CaLaBiHfO₆ (space group R3); r2SCAN; shear modulus 49 GPa; Young's modulus 130 GPa
LiScHf2S6 (space group P-31m); r2SCAN; shear modulus 24 GPa; Young's modulus 58 GPa
RbHf4N5 (space group R-3m); r2SCAN; shear modulus 107 GPa; Young's modulus 268 GPa
BeZr₄Ta₂Br₁₂ (space group P1̄); r2SCAN+rVV10; shear modulus 22 GPa; Young's modulus 52 GPa
BaSr₈CaSi₄Se₈ (space group Pmn2₁); r2SCAN; shear modulus 25 GPa; Young's modulus 63 GPa
Th₃P₄ (space group I4̄3d); r2SCAN; shear modulus 60 GPa; Young's modulus 153 GPa
Sr₂₄MoSi₇O₈ (space group Pm); r2SCAN+rVV10; shear modulus 35 GPa; Young's modulus 85 GPa
Zr₃Al₄C₆ (space group R3̄m); r2SCAN; shear modulus 143 GPa; Young's modulus 346 GPa
Lu₂SiO₅ (space group P2₁/c); r2SCAN+rVV10; shear modulus 54 GPa; Young's modulus 142 GPa; vs lab value: Lu2SiO5 (C2/c): shear modulus 71 GPa (polycrystal, 295 K, impulse excitation), Young's modulus 176 GPa (polycrystal, 295 K, impulse excitation)
Pr₅InAs₄ (space group Cmcm); r2SCAN+rVV10; shear modulus 41 GPa; Young's modulus 103 GPa
Mo3Ge2N2 (space group P-6m2); r2SCAN; shear modulus 120 GPa; Young's modulus 308 GPa
CaZn₂WN₄ (space group Pbca); r2SCAN; shear modulus 46 GPa; Young's modulus 124 GPa
Sr6TiSi5O18 (space group C2); r2SCAN+rVV10; shear modulus 42 GPa; Young's modulus 108 GPa
BaTh5N6 (space group C2/m); r2SCAN; shear modulus 77 GPa; Young's modulus 198 GPa
BaLuYSn₂Se (space group Pmmn); LDA; shear modulus 33 GPa; Young's modulus 85 GPa
La₆UN₈ (space group Fm3̄m); r2SCAN; shear modulus 64 GPa; Young's modulus 165 GPa
KSc₃O₅ (space group Pnma); r2SCAN+rVV10; shear modulus 55 GPa; Young's modulus 138 GPa
MgIrO₄ (space group P2₁/c); r2SCAN; shear modulus 78 GPa; Young's modulus 204 GPa
Ir₃Sb₂Te₆ (space group R3̄); r2SCAN; shear modulus 42 GPa; Young's modulus 106 GPa
Ta2WRe4Al (space group I4/mmm); r2SCAN; shear modulus 142 GPa; Young's modulus 368 GPa
Pt₃CuSn₄ (space group P3̄m1); r2SCAN; shear modulus 41 GPa; Young's modulus 111 GPa
NbMoFeCoSi2 (space group Pmn21); r2SCAN; shear modulus 111 GPa; Young's modulus 282 GPa
Zn₃BeAlAsS₄ (space group P1); r2SCAN; shear modulus 41 GPa; Young's modulus 104 GPa
MgAl₃SnN₅ (space group I4̄); r2SCAN; shear modulus 99 GPa; Young's modulus 250 GPa
KNaTlAlF₆ (space group F4̄3m); r2SCAN; shear modulus 27 GPa; Young's modulus 70 GPa
LiUO₃Cl (space group Imma); r2SCAN+rVV10; shear modulus 16 GPa; Young's modulus 43 GPa
Sc₂PdSn (space group Fm3̄m); PBEsol; shear modulus 27 GPa; Young's modulus 74 GPa
Zr₄W₃Mo₃Si₂ (space group P6̄m2); r2SCAN; shear modulus 77 GPa; Young's modulus 204 GPa
Ca2NiTeO6 (space group P21/c); r2SCAN; shear modulus 73 GPa; Young's modulus 188 GPa
Mn3FeCo4 (space group P4/mmm); r2SCAN; shear modulus 117 GPa; Young's modulus 295 GPa
Ba₄MnIr₄Cu (space group P2/m); r2SCAN; shear modulus 14 GPa; Young's modulus 37 GPa
Ti₂RuIr₂GeSi (space group I2₁2₁2₁); r2SCAN; shear modulus 107 GPa; Young's modulus 277 GPa